Benchmark for Na2Ge2S5 (Cmcm)

Volume: calculated: r2SCAN meta-GGA 24.52 Å³/atom; r²SCAN+rVV10 23.77 Å³/atom | measured: 24.11 Å³/atom (diffraction)